First-principles data

Task: estimate the r2SCAN meta-GGA result for ordered Na3OCl0.5Br0.5 (Cmmm).
Answer: volume 18 Å³ per atom

Task: estimate the BEEF-vdW result for TaNbCo4 (P63mc) (no spin).
Answer: volume 13 Å³ per atom

Q: What does SevenNet-l3i5 (machine-learned potential) give for Mn3TaZr2 (P4/mmm) (+1.6% uniaxial strain along [001])?
A: The volume is 16 Å³ per atom.

Task: estimate the DFT (PBEsol) result for MnLiTl2H6 (P-3m1) (at 2 GPa).
Answer: volume 11 Å³ per atom

Task: estimate the MACE-MPA-0 (machine-learned potential) result for Fe5In (Cmmm).
Answer: volume 13 Å³ per atom

Task: estimate the DFT (PBEsol) result for HfSiO4 (Cmmm).
Answer: volume 10 Å³ per atom
In experiments on HfSiO4 (I41/amd), the volume is 10.73 Å³/atom (diffraction).

Task: estimate the HSE06 hybrid DFT result for ZnSnO3 (Amm2).
Answer: volume 17 Å³ per atom

Task: estimate the HSE06 hybrid DFT result for SrGeF (R-3m).
Answer: volume 21 Å³ per atom

Q: What does rVV10 give for NiCo3Ir (Imm2) (-2% biaxial strain in the (010) plane)?
A: The volume is 12 Å³ per atom.

Q: What does r2SCAN meta-GGA give for MgTaVO6 (Cm)?
A: The volume is 12 Å³ per atom.

Task: estimate the r2SCAN meta-GGA result for ZrPbO3 (R-3).
Answer: volume 17 Å³ per atom
Measurements on ZrPbO3 (Pbam) find a volume of 14.25 Å³/atom (300 K, diffraction).

Q: What does PET-OMat-S (machine-learned potential) give for MnPd8 (I4/mmm)?
A: The volume is 15 Å³ per atom.

Task: estimate the MACE-MPA-0 (machine-learned potential) result for Sn4SO7 (R3).
Answer: volume 13 Å³ per atom

Task: estimate the HSE06 hybrid DFT result for TaPd3 (Pmmn).
Answer: volume 15 Å³ per atom
In experiments on TaPd3 (I4/mmm), the volume is 15.01 Å³/atom (diffraction).

Q: What does GFN1-xTB (tight binding) give for Ag (Fm-3m)?
A: The volume is 19 Å³ per atom.
Experiment gives it a volume of 17.05 Å³/atom (293 K, diffraction).

Task: estimate the BEEF-vdW result for MgLaPd (C2/m) (at 2 GPa).
Answer: volume 25 Å³ per atom

Task: estimate the PET-OMat-S (machine-learned potential) result for ZnSiP2 (Aem2).
Answer: volume 19 Å³ per atom

Q: What does LAK give for ordered In0.2Al0.8As0.8Sb0.2 (I-4m2)?
A: The volume is 26 Å³ per atom.

Task: estimate the GFN1-xTB (tight binding) result for GeCSi6 (Cmm2).
Answer: volume 20 Å³ per atom

Q: What does SevenNet-l3i5+D3(BJ) (machine-learned potential) give for SnZrHf2S8 (P2)?
A: The volume is 22 Å³ per atom.

Task: estimate the r2SCAN meta-GGA result for alpha-Zn3P2 (P42/nmc).
Answer: volume 18 Å³ per atom
In the lab, it shows a volume of 18.59 Å³/atom (diffraction).

Q: What does rVV10 give for C34H54S2 (P-1)?
A: The volume is 8 Å³ per atom.
As measured, it has a volume of 8.61 Å³/atom (200 K, diffraction).

Q: What does r2SCAN meta-GGA give for Fe5CoPd6 (Immm)?
A: The volume is 14 Å³ per atom.

Q: What does r2SCAN meta-GGA give for Sr2GeO2Te2 (C2/m) (at 1.5 GPa)?
A: The volume is 23 Å³ per atom.